{"formula": "Zn₂Zr₃O₈ (zinc zirconium oxide)", "sg": "C2/m", "xc": "r²SCAN", "hole mass (harmonic mean over directions) [m_e]": 1.498}
{"formula": "Ni-Rh-Al compound NiRhAl₂", "sg": "Fm3̄m", "xc": "PET-OMat-S (machine-learned potential)", "formation energy [eV per atom]": -0.8}
{"formula": "Sr4Au2O", "sg": "P21/m", "xc": "r²SCAN", "density of states within about 0.4 eV of the Fermi level [states/eV per atom]": 0.456}
{"formula": "Ni-Pt-Cu-Al compound Ni₂PtCu₄Al₃", "sg": "P3m1", "xc": "SG4", "volume [Å³ per atom]": 14}
{"formula": "Nb-Ni-Pd-Zn compound NbNi₄Pd₂Zn", "sg": "P4̄m2", "xc": "MACE-MPA-0 (machine-learned potential)", "formation energy [eV per atom]": -0.3}
{"formula": "CoPtAgCu", "sg": "Pmm2", "xc": "HSE06", "density of states within about 0.2 eV of the Fermi level [states/eV per atom]": 0.321, "spin polarisation near the Fermi level [%]": -26.79, "shear modulus (Hill average) [GPa]": 36.24, "Young's modulus (Hill average) [GPa]": 100.1, "largest spin moment on one atom [μB]": 2.442, "Poisson's ratio (Hill average)": 0.381}
{"formula": "Sn₃Hf₂S₆Se₄", "sg": "P3m1", "case": "pressurized to 3 GPa", "xc": "HSE06+D3", "computed band gap [eV]": 1.3}
{"formula": "Ni-Al compound NiAl₃", "sg": "Pmmm", "case": "(001) plane strained biaxially by +0.8%", "xc": "r²SCAN", "lattice constant a [Å]": 2.805, "lattice constant b [Å]": 3.656, "lattice constant c [Å]": 5.389, "density [g/cm³]": 4.195, "mean distance to the nearest neighbour [Å]": 2.605, "shortest distance from Ni to its first shell of neighbours [Å]": 2.633, "lab value": "unstrained NiAl3 (ε, Pnma): density 3.95 g/cm³"}
{"formula": "Pt-Au-Ag compound PtAu₄Ag₄", "sg": "I4/mmm", "xc": "EAM (force field)", "elastic constant C44 [GPa]": 51.62, "Poisson's ratio (Hill average)": 0.390, "longitudinal speed of sound in a polycrystal [km/s]": 3.530, "transverse speed of sound in a polycrystal [km/s]": 1.502, "elastic Debye temperature [K]": 198.7}
{"formula": "SbGaO3", "sg": "P4mm", "xc": "r2SCAN+D3(BJ)", "formation energy [eV per atom]": -1.7}
{"formula": "SrHOBr", "sg": "P63mc", "xc": "MACE-MPA-0 (machine-learned potential)", "lowest optical phonon at the zone centre (negative if imaginary) [cm⁻¹]": 35.12}
{"formula": "ZrMgNa₂SeS₃", "sg": "Pm", "xc": "PBEsol", "remark": "doubtful", "static dielectric constant": 28}
{"formula": "Mo₂S₂SeTe", "sg": "P2₁/m", "xc": "PBEsol", "density of states within about 0.4 eV of the Fermi level [states/eV per atom]": 0.313}
{"formula": "Zn6S5Se", "sg": "R3m", "xc": "PET-OMAD-S (machine-learned potential)", "formation energy [eV per atom]": -0.8}
{"formula": "ScSb₃Se₄TeS", "sg": "Pm", "case": "pressurized to 1.5 GPa", "xc": "r2SCAN+D3(BJ)", "volume [Å³ per atom]": 26}
{"formula": "TaRbP₂O₈", "sg": "C2/m", "xc": "HSE06", "shortest distance from Ta to its first shell of neighbours [Å]": 1.935, "longest distance from Ta to its first shell of neighbours [Å]": 1.964}
{"formula": "RbKTiCl6", "sg": "I-4", "case": "on the lattice of RbKZrCl6", "xc": "PBEsol", "shear modulus (Hill average) [GPa]": 2.75, "Young's modulus (Hill average) [GPa]": 7.15, "elastic constant C11 [GPa]": 13.43, "elastic constant C12 [GPa]": 2.70, "elastic constant C13 [GPa]": 3.36}
{"formula": "Sr2NiO2ClI", "sg": "I4mm", "xc": "OFR2", "density of states within about 0.2 eV of the Fermi level [states/eV per atom]": 0.306, "spin polarisation near the Fermi level [%]": -65.08, "largest spin moment on one atom [μB]": 0.984}
{"formula": "Al₃In₃N₅Sb", "sg": "P3m1", "xc": "HSE06", "computed band gap [eV]": 0.0}
{"formula": "TiZr₂S₄Se₂", "sg": "P3m1", "xc": "r2SCANh", "computed band gap [eV]": 0.8}
{"formula": "K₂MnS₂ (potassium manganese sulfide)", "sg": "Ibam", "case": "uniaxial strain ε = +1.5% along [100]", "xc": "r2SCAN0", "largest spin moment on one atom [μB]": 4.486, "lab value": "unstrained K2MnS2 (orthorhombic K2MnS2 type, Ibam): ordered moment 2.279 μB (single crystal, for Mn, 4 K, single-crystal neutron diffraction)"}
{"formula": "Ni3In", "sg": "Pm-3m", "case": "+4.5% shear strain between [001] and [110]", "xc": "PBEsol", "density of states within about 0.2 eV of the Fermi level [states/eV per atom]": 1.042, "mean Fermi velocity [10⁵ m/s]": 2.295, "spin polarisation near the Fermi level [%]": -45.26, "largest spin moment on one atom [μB]": 0.246, "energy relative to the unstrained cell [meV/atom]": 8.467, "shear stress [GPa]": 4.824}
{"formula": "AlWTiHf2N5", "sg": "Imm2", "xc": "revTPSS", "density of states within about 0.2 eV of the Fermi level [states/eV per atom]": 0.372}
{"formula": "Mg₄S₂I₃Br", "sg": "Cm", "xc": "r2SCAN+D3(BJ)-ATM", "remark": "without LO-TO splitting", "highest zone-center phonon frequency [cm⁻¹]": 335}